First-principles data

At the r2SCAN's bands fitted to HSE06's (with spin-orbit coupling) level, AgSe [Pa-3] (temperature: 300, bands: hse06, carriers: holes, doping: 19) shows a HSE06+SOC band gap of the bands used of 1.86 eV.

At the r2SCAN level, Tb5Fe12As7 [P4/mmm] shows a formation energy per atom of -0.8 eV atom⁻¹.

According to HSE06, ordered Cd0.8Zn0.2O [R3m] has a theoretical minimum direct band gap of 1.10 eV, a D_calc of 6.41 g/cc and an energy relative to competing phases of 60 meV atom⁻¹. In the lab, Cd0.8Zn0.2O (alloy, Fm-3m) shows an optical gap of 2.52 eV (film, Optical gap).

At the HSE06 level, LaCuZnP2 [P3m1] shows a theoretical VBM–CBM gap of 0.5 eV.

According to r2SCAN+DMFT at 600 K with no U on the anions and a fixed double counting, paramagnetic, from the conductivity under 0.5 eV, LiCu2Mn6Te9 [Imm2] (double counting: fixed, bands: r2scan, kelvin: 600, wavelength: 5000) has a ħω_p (DMFT, σ(ω) integrated from 0 to 0.5 eV) of 2.24 eV.

At the HSE06 level, tungsten sulfoselenide [P-6m2] shows a theoretical minimum direct band gap of 1.18 eV. When WSeS (alloy, P63/mmc) is measured, the optical gap is 1.77 eV (1 layer, micro-photoluminescence peak).

According to r2SCAN+rVV10, Lu2SbSe [R-3m] has a shear elastic modulus of 49 GPa and an E of 121 GPa.

According to r2SCAN, of the electrons alone, at long wavelengths, LiCaCuSiS4 [P31] has a birefringence δ of 0.004 and a real part of the refractive index of 2.268.

At the Boltzmann equation in PET-MAD, on a structure that the potential relaxed and DFT didn't level, ThSbNSe2 [P21/m] (temperature: 300) shows an average κ_L at 300 K (MLIP, BTE) of 3.52 W/(m·K), a MLIP-BTE lattice thermal conductivity κ_L in the best-conducting direction at 300 K of 5.65 W/(m·K), a smallest principal value of the MLIP-based BTE lattice thermal conductivity tensor at 300 K of 0.56 W/(m·K), a κ_L,max/κ_L,min at 300 K (MLIP, BTE) of 10.07, an average isotopically pure lattice thermal conductivity at 300 K (BTE, machine-learning potential) of 3.55 W/(m·K) and a MLIP-predicted mean relative line width of the phonon modes at 300 K from the Peierls-Boltzmann equation of 2.20 %.

According to r2SCAN+rVV10, TaC [P63/mmc] has a spectral bandwidth of optical hyperbolicity of 0.00 eV, a CIELAB chroma of 16, a CIELAB lightness of 82, an a* (redness/greenness) of -1, a b* color value (+ yellow, − blue) of 15 and a minimum principal-axis plasma energy ħω_p,min of 3.13 eV.

According to r2SCAN+rVV10, the (10-16) face of Au3Sn2Sb [P63/mmc] has a specific surface energy of 0.8 J/m².

At the r2SCAN level, CdGa4ON4 [P63mc] shows a formation energy per atom of -0.7 eV atom⁻¹.

At the r2SCAN level, the (10-12) face of Sc2WC2N [P63/mmc] shows a specific surface energy of 2.1 J/m².

At the r2SCAN level, Pd3S [Cmcm] shows a K_0 of 126 GPa.

According to r2SCAN, pyrochlore yttrium hafnate [Fd-3m] has a D_calc of 7.51 g/cc, an energy relative to competing phases of 34 meV atom⁻¹ and a cohesive energy (E_coh) of 7.55 eV atom⁻¹.

At the PBEsol level, Hf3RhO [Cmcm] shows a magnetic moment of 0.0 μ_B/atom.

At the r2SCAN+rVV10 level, Ga2SiTe [I-42d] shows a magnetic moment of 0.0 μ_B/atom.

At the r2SCAN level, C15 ZrV2 [Fd-3m] shows a formation energy per atom of 0.1 eV atom⁻¹.

According to HSE06, zinc-blende ZnS [F-43m] (temperature: 300) has a κ_L,c (300 K, BTE, HSE06) of 35.37 W/(m·K) and an increase in lattice thermal conductivity on isotopic purification at 300 K (HSE06) of 11.5 %. Experimentally, it has a thermal conductivity of 0.27 W/(cm K), or 27 W/(m K) (cubic, 300 K).

According to PBEsol, the (310) face of Ca3GeCl3 [Pm-3m] has a specific surface energy of 0.5 J/m².

According to PBEsol, Zr2InC MAX phase [P63/mmc] has a magnetic moment of 0.0 μ_B/atom.

At the r2SCAN level, Y5N3S2 [R-3m] shows a formation energy per atom of -2.1 eV atom⁻¹.

At the r2SCAN level, the (001) face of Pt2PI [P-4m2] shows an E_vac − E_F of 5.2 eV.

At the r2SCAN level, K4ZnGa12Sb4P6 [I-43m] shows a magnetic moment of 0.0 μ_B/atom.